Simulation summary

Q: What does r2SCAN meta-GGA give for hexagonal Hf$_2$InN in P6$_3$/mmc, #194 (biaxially strained by +3% in the (11$\bar{2}$0) plane)?
A: The mean atomic volume is 17 Å³/atom.

Task: estimate the DFT (PBEsol) result for tetragonal Co$_2$NiAl in P4/mmm, #123 (under uniaxial strain of -1% in the [110] direction).
Answer: magnetic moment per atom 0.7 μB per atom

Task: estimate the DFT-LDA result for trigonal ZrTiS$_4$ in P$\bar{3}$m1, #164 (biaxially strained by -0.75% in the (0001) plane).
Answer: mean atomic volume 19 Å³/atom

Q: What does TASK give for orthorhombic Ga$_6$As$_5$Sb in Pmm2, #25?
A: The calculated band gap E$_g$ is 1.1 eV.

Task: estimate the BEEF-vdW result for monoclinic CuAg$_4$Sn in C2/m, #12.
Answer: density of states within about 0.2 eV of the Fermi energy 0.281 states/eV per atom

Q: What does PET-OMat-S (machine-learned potential) give for Cd3SSeTe in P3m1?
A: The mean atomic volume is 31 Å³/atom.

Task: estimate the HSE06+BSE result for NiAs-type MgSe in P63/mmc.
Answer: refractive index at 589 nm including excitonic effects 2.800
In experiments on MgSe (phase not stated), the refractive index is 2.44 (at 589 nm).

Task: estimate the r2SCAN meta-GGA result for cubic WAl in Fd$\bar{3}$m, #227.
Answer: mean atomic volume 15 Å³/atom

Q: What does Stillinger-Weber (force field) give for Hg4Zn3Se2Te5 in R3m (+2.4% biaxial strain in the (11-20) plane, other dimensions held)?
A: The minimum optical phonon frequency ω$_{min}$ at the Γ point (imaginary modes negative) is 19.57 cm⁻¹.

Task: estimate the HSE06+D3(BJ) result for rhombohedral TiMoS$_4$ in R3m, #160 (under uniaxial strain of -2.4% in the [1$\bar{1}$00] direction).
Answer: calculated band gap E$_g$ 0.0 eV

Q: What does PET-MAD-S 1.6 (machine-learned potential) give for cubic Y$_2$RhPd in Fm$\bar{3}$m, #225?
A: The ΔE$_f$ is -0.9 eV atom⁻¹.

Q: What does optB88-vdW give for monoclinic Zr$_3$TiSe$_2$Te$_6$ in P2/m, #10 (under biaxial strain of +2% in the (001) plane, other dimensions fixed)?
A: The calculated band gap E$_g$ is 0.0 eV.

Q: What does r2SCAN-L give for VW2B2 in P4/mbm?
A: The ΔE$_f$ is -0.5 eV atom⁻¹.

Q: What does B1WC give for GaAl3As3Sb in P3m1 (+2.4% biaxial strain in the (0001) plane)?
A: The calculated band gap E$_g$ is 0.8 eV.

Task: estimate the HSE06 hybrid DFT result for triclinic Zn$_2$Hg$_4$Se$_3$S$_3$ in P1, #1.
Answer: mean atomic volume 25 Å³/atom

Q: What does SevenNet-l3i5 (machine-learned potential) give for cubic ZnZrIrNi in F$\bar{4}$3m, #216 (remark: without LO-TO splitting)?
A: The ω$_{max}$(Γ) is 144 cm⁻¹.

Task: estimate the rVV10 result for As2STeSe in P2/m.
Answer: bulk modulus B 39 GPa

Q: What does r2SCAN meta-GGA give for trigonal RbHgScF$_6$ in P312, #149?
A: The calculated lowest direct bandgap is 4.017 eV.

Q: What does AM05 give for A15 Nb$_3$In (under 6 GPa)?
A: The calculated band gap E$_g$ is 0.0 eV.
Measurements on Nb3In (Pm-3n) at ambient pressure find a band gap of 0 eV (a metal, no gap).

Task: estimate the HSE12s result for rhombohedral InGa$_5$BP$_7$ in R3m, #160.
Answer: calculated band gap E$_g$ 0.7 eV

Q: What does AM05 give for cubic AgPdAl$_2$ in Fm$\bar{3}$m, #225?
A: The ΔE$_f$ is -0.5 eV atom⁻¹.

Task: estimate the MS0 result for hexagonal Pd$_3$Al in P6$_3$/mmc, #194.
Answer: mean atomic volume 14 Å³/atom

Q: What does r2SCAN+SOC give for orthorhombic TiNb$_2$Pt in Ama2, #40?
A: The ΔE$_f$ is -0.6 eV atom⁻¹.

Task: estimate the TPSSh result for orthorhombic Al$_5$P$_3$As$_2$ in Imm2, #44.
Answer: calculated band gap E$_g$ 2.0 eV

Q: What does r2SCAN meta-GGA give for monoclinic Sr$_3$Ca$_3$GeO$_8$ in C2/m, #12?
A: The ΔE$_f$ is -2.8 eV atom⁻¹.

Task: estimate the r2SCAN meta-GGA result for orthorhombic AgInSeTe in I2$_1$2$_1$2$_1$, #24.
Answer: mean atomic volume 31 Å³/atom

Q: What does HSE06 hybrid DFT give for NbNiCo4 in F-43m (on the lattice of NbRhCo4)?
A: The density of states within about 0.2 eV of the Fermi energy is 0.699 states/eV per atom, the spin polarization near the Fermi level is -54.86 % and the maximum local spin moment is 2.140 Bohr magnetons.

Q: What does SevenNet-l3i5 (machine-learned potential) give for Ga4SiO4 in I-4?
A: The mean atomic volume is 16 Å³/atom.

Q: What does r2SCAN meta-GGA give for SnSi3 in P-3m1 (+4.5% uniaxial strain along [0001], other dimensions held)?
A: The mean NN distance is 2.466 angstrom, the minimum distance from Si to its nearest neighbors is 2.429 angstrom and the longest center-to-vertex distance in the Si coordination polyhedron is 2.710 angstrom.

Q: What does SevenNet-0 (machine-learned potential) give for orthorhombic HfCo$_5$ in Cmmm, #65?
A: The bulk modulus B is 171 GPa.

Q: What does DD-PBE0 give for orthorhombic SnSiO$_4$ in Pnc2, #30?
A: The calculated lowest direct bandgap is 5.386 eV.

Task: estimate the HSE06 hybrid DFT result for W3Mo in Cmmm.
Answer: mean atomic volume 16 Å³/atom